Computed values

Within PBE+rVV10L, Si substituting for Ge (next to 4 Ge) in Sn3Ge5 (R3) (1 in 20) is found to have an average DOS within approximately ±0.4 eV of the Fermi level of 0.367 states/eV per atom.
Within DFT-PBEsol, WMoIrCo5 (#38) is found to have a volume of 11.7 Å³ per atom.
Ce at the Si position (CeSi) (site 1 of 2) in ordered Ge0.5Si2.5N4 (#82) (substitution level 1/10) was studied in DFT-PBEsol, where its substitution energy E_sub equals 0.68 eV.
Within DFT-PBEsol, the α-LiFeO2-type lithium indium oxide(001) surface (d_slab = 4.6 Å) is found to have an ionization potential of 5.36 eV.
Within DFT-r2SCAN, a neutral O-site vacancy (VO) (next to 2 Ta and 1 Y) in YScTa2O8 (#3) (24-atom cell, chemical potentials of the pure elements) is found to have a formation energy E_f of 6.35 eV.
the Mo2Pt3Pd(110) surface (#25) (d_slab = 6.7 Å) was studied in DFT-PBEsol, where its average DOS within approximately ±0.2 eV of the Fermi level equals 0.818 states/eV per atom.
sulfur (#152) was studied in PBE+D3(BJ) (remark: doubtful), where its cell parameter a equals 4.327 Å.
Within DFT (LDA), the (11-20) surface of MgZnTe2 (R3m) (6.6 Å film) is found to have a computed band-gap energy of 1.88 eV.
Within DFT (LDA), GeSb2SeTe3 (R3m) (remark: doubtful: the gap is so narrow that the bands may be inverted) is found to have a CBM effective mass of 0.12 m₀.
CdSnHg2Te2S2 (#123) was studied in DFT-PBEsol, where its cell parameter a equals 4.052 Å, its lattice constant c equals 12.11 Å, its mass density equals 7.952 g/cm³, its mean distance to the closest neighbouring atom equals 2.865 Å, its average bond length from Te to its 6 closest atoms equals 2.919 Å and its average bond length from S to its 6 closest atoms equals 2.919 Å.
Within DFT-PBE, the (111) surface of Ag3Pd (Pm-3m) (4.7 Å film) is found to have a mean distance to the closest neighbouring atom of 2.792 Å, an extent of the slab's atomic coordinates along the surface normal of 2.419 Å and a shortest interatomic distance d_min of 2.792 Å.
Sb at the Ge position (SbGe) (site 2 of 2) in GeSi6 (#8) (substitution level 1/6) was studied in DFT-PBEsol (remark: doubtful: it relaxed to a cell whose proportions differ from the given one's by over 8%), where its substitution energy E_sub equals 1.06 eV.
Within DFT-r2SCAN, a neutral S-site vacancy (VS) in a sheet of WSSe (36-atom cell, chemical potentials of the pure elements) is found to have a formation energy E_f of 3.32 eV.
Within DFT-PBEsol, the MnCo(11-20) surface (#187) (d_slab = 8.5 Å) (remark: doubtful) is found to have a mean distance to the closest neighbouring atom of 2.333 Å, an extent of the slab's atomic coordinates along the surface normal of 7.122 Å and a shortest interatomic distance d_min of 2.277 Å.
ordered Hf0.8Zr0.2Se2 (#12) was studied in r2SCAN+D3(BJ), where its mean interlayer spacing ⟨d⟩ equals 6.191 Å.
The (100) surface of Sc3InN4 (I4/mmm) (4.5 Å film) was studied in DFT-r2SCAN, where its ionization potential equals 4.03 eV.
Within PET-OMat-S (machine-learned potential), a neutral As-on-In antisite (AsIn) in ordered InSb0.75As0.25 (#215) (32-atom cell, chemical potentials of the pure elements) is found to have a formation energy E_f of 1.13 eV.
SrCaTi2O6 (#225) was studied in PET-OMat-S (machine-learned potential), where its G_VRH equals 104.7 GPa, its Hill-averaged Young's modulus equals 260.7 GPa, its isotropic Poisson ratio (VRH) equals 0.245, its longitudinal sound speed in the polycrystalline material equals 8.377 km/s, its aggregate shear-wave velocity VS equals 4.870 km/s and its Debye temperature from elastic wave velocities equals 702.4 K.
The (001) surface of TiO2 (Pnma) (4.5 Å film) was studied in DFT (LDA), where its ionization potential equals 6.58 eV. When TiO2 (P42/mnm) is measured, the ionisation energy is 7.36 eV (single crystal, (001) face, photoelectron spectroscopy).
Within DFT-PBEsol, the TiTa2W3(100) surface (#10) (d_slab = 8.4 Å) is found to have an electron work function of 3.96 eV.
the Ni3Sn(100) surface (#59) (d_slab = 4.3 Å) was studied in DFT-PBE, where its mean distance to the closest neighbouring atom equals 2.524 Å, its extent of the slab's atomic coordinates along the surface normal equals 2.633 Å and its shortest interatomic distance d_min equals 2.470 Å.
Within DFT-PBEsol, Ga10Sb7PAs2 (Pm) is found to have an excess enthalpy over a mechanical mixture of R3m Ga5P4As and R3m Ga5Sb4As of 17.49 meV atom⁻¹.
A sheet of Hf3SSe5 (Cm) (1 layer) was studied in PET-OMat-S+D3(BJ) (machine-learned potential), where its formation energy per atom equals -1.30 eV/atom.
A neutral Al-site vacancy (VAl) in ordered In0.5Al0.5Sb (#115) (32-atom supercell) was studied in DFT-PBE, where its computed largest spacing between adjacent energy levels near the Fermi level equals 0.492 eV and its computed energy gap between occupied and unoccupied states equals 0.000 eV.
Within SevenNet-l3i5 (machine-learned potential), the iron palladium(11-20) surface (#166) (d_slab = 9.3 Å) is found to have a specific surface energy of 1.44 J m-2.
A (010) surface slab of titanium monosilicide (thickness ≈ 8 Å, Ta substituted for the outermost Ti) was studied in WC, where its average DOS within approximately ±0.2 eV of the Fermi level equals 0.665 states/eV per atom.
Within DFT-PBE, the Sb2SeTe2(010) surface (#12) (d_slab = 8.4 Å) is found to have a computed band-gap energy of 0.46 eV. When bulk Sb2SeTe2 (alloy, R-3m) is measured, the band gap is 0.42 eV (98 K, FTIR).
A neutral Fe vacancy in CoFe (P21/m) (32-atom cell) was studied in DFT-r2SCAN, where its average DOS within approximately ±0.4 eV of the Fermi level equals 0.548 states/eV per atom, its spin polarization near the Fermi level equals -53.00 %, its total magnetization of the cell equals 72.23 Bohr magnetons and its maximum local spin moment equals 2.999 Bohr magnetons.
Within rev-vdW-DF2, a neutral Mo interstitial (Mo_i) in ordered MoS0.25Se1.75 (#6) (24-atom supercell) is found to have a computed energy gap between occupied and unoccupied states of 0.000 eV.
Within DFT (LDA), the ordered Li2S0.5Se0.5(11-20) surface (#166) (d_slab = 6.2 Å) (remark: doubtful: it includes the strain energy of another functional's geometry) is found to have a specific surface energy of 0.58 J m-2.
A neutral Sn-site vacancy (VSn) (site 2 of 2) in Sn2GeSi3N8 (#6) (28-atom cell, chemical potentials of the pure elements) was studied in SevenNet-l3i5 (machine-learned potential), where its formation energy E_f equals 7.20 eV.
Within LAK, a 2D slab of ordered MoS0.5Se1.5 (#10) (number of layers: 1) (remark: doubtful) is found to have an E_vac − E_CBM of 3.68 eV.